{"formula": "BaSrTiZrO6", "sg": "Pmmm", "xc": "PBEsol", "hole conductivity effective mass (directional harmonic mean) [m_e]": 1.230, "frequency of the highest optical mode at Γ in the computed cell [cm-1]": 778.1}
{"formula": "NaLiBa2Pd2H6", "sg": "P-3m1", "xc": "r2SCAN", "me* [m_e]": 0.48}
{"formula": "rubidium palladium selenide Rb2Pd3Se4", "sg": "Fddd, No. 70", "case": "(0 1 0) face, 11.1 Å film", "xc": "PET-OMAD-S (machine-learned potential)", "surface energy σ [J m-2]": 0.69}
{"formula": "Cs2Mg2Br3I3", "sg": "P-6m2", "case": "neutral Cs vacancy (site 1 of 2), 30-atom cell, from the pure elements", "xc": "PBEsol", "formation enthalpy [eV]": 4.28}
{"formula": "ferroelectric LiTaO3", "xc": "MACE-MPA-0 (machine-learned potential)", "volume [Å³ per atom]": 10.9, "experiment": "volume 10.56 Å³/atom (diffraction)"}
{"formula": "Sn4TeSSe2", "case": "2D sheet", "xc": "PBE", "remark": "doubtful: it includes the strain energy of another functional's geometry", "mixing energy relative to isostructural Sn2SSe and Sn2TeSe sheets [meV/atom]": 17.70}
{"formula": "WMoC", "sg": "P21212", "case": "neutral C vacancy (next to 4 Mo and 2 W), 24-atom cell, from the pure elements", "xc": "PET-MAD-S 1.6 (machine-learned potential)", "formation enthalpy [eV]": 1.20}
{"formula": "niobium selenide Nb5Se4", "sg": "I4/m, No. 87", "case": "neutral Nb_i, 27-atom cell, Nb-rich", "xc": "optB88-vdW", "remark": "doubtful: it includes the strain energy of another functional's geometry", "formation enthalpy [eV]": 3.56}
{"formula": "tin zinc selenide SnZnSe2", "sg": "R3m, No. 160", "case": "2D sheet, 1 layer", "xc": "rev-vdW-DF2", "remark": "doubtful", "electron affinity (EA) [eV]": 5.04}
{"formula": "WSSe", "sg": "P-6m2, No. 187", "case": "neutral Se_S, 24-atom cell", "xc": "PBE+D3(BJ)", "calculated max. energy gap near EF [eV]": 0.819, "calculated energy of the lowest unoccupied state relative to the highest occupied state [eV]": 0.819, "experiment": "WSSe (P3m1): optical gap 1.9 eV (film, 1 layer, 0 K, photoluminescence)"}
{"formula": "CSi2", "sg": "Cm, No. 8", "xc": "PBE", "remark": "doubtful: it includes the strain energy of another functional's geometry", "heat of formation [eV/atom]": 0.25}
{"formula": "Ni2InSb", "sg": "Pmn21", "case": "(010) surface, 6.1 Å film", "xc": "PET-OMat-S (machine-learned potential)", "surface energy σ [J m-2]": 0.80}
{"formula": "gallium aluminum nitride GaAlN2", "sg": "P3m1, No. 156", "case": "(11-20) face, 7.8 Å film", "xc": "HSE06@PBE", "calculated energy band gap [eV]": 3.49}
{"formula": "6H-CdI2", "sg": "P-3m1, No. 164", "case": "2D sheet, 2 layers", "xc": "PBE+D3(BJ)", "cleavage energy Ecl [J m-2]": 0.23}
{"formula": "Ga4P3N", "sg": "P-43m, No. 215", "xc": "PET-OMAD-S (machine-learned potential)", "volume [Å³ per atom]": 17.6}
{"formula": "potassium rubidium tin oxide KRbSn2O3", "sg": "R-3m, No. 166", "xc": "HSE06@PBE", "calculated energy band gap [eV]": 1.94}
{"formula": "Au2Ag intermetallic", "sg": "P-3m1, No. 164", "case": "(0001) face, 14.1 Å film", "xc": "PBEsol", "calculated energy band gap [eV]": 0.00}
{"formula": "tetragonal ZrAl3", "case": "neutral Zr_Al (site 2 of 3), 32-atom cell", "xc": "PBEsol", "D(E) averaged from about 0.4 eV below to about 0.4 eV above EF [states/eV per atom]": 0.319}
{"formula": "gallium aluminum phosphide Ga4AlP5", "sg": "Imm2, No. 44", "case": "(1 0 0) face, 3.9 Å film", "xc": "HSE06@PBE", "electron affinity (EA) [eV]": 3.44}
{"formula": "scandium cadmium aluminum oxide ScCdAlO4", "sg": "R3m, No. 160", "case": "neutral V_Cd, 28-atom cell", "xc": "LDA", "calculated max. energy gap near EF [eV]": 2.441, "calculated energy of the lowest unoccupied state relative to the highest occupied state [eV]": 0.000}
{"formula": "BaCu intermetallic", "sg": "P6_3/mmc, No. 194", "case": "(10-10) face, 3.9 Å film", "xc": "PBE", "D(E) averaged from about 0.2 eV below to about 0.2 eV above EF [states/eV per atom]": 0.926}
{"formula": "D022 VNi3", "case": "(1 0 0) face, 5.3 Å film", "xc": "PBE", "surface energy σ [J m-2]": 2.69}
{"formula": "KMnS2", "sg": "C2/c", "xc": "PBE", "cell length a [Å]": 7.108, "unit cell dimension b [Å]": 11.47, "c [Å]": 5.238, "density [g cm⁻³]": 2.650, "nearest-neighbor distance averaged over all atoms [Å]": 2.469, "lattice angle β of the conventional cell [deg]": 111.9}
{"formula": "GaPN2O", "sg": "Cm, No. 8", "case": "(0 1 0) face, 8.8 Å film", "xc": "MACE-MPA-0 (machine-learned potential)", "surface energy σ [J m-2]": 1.61}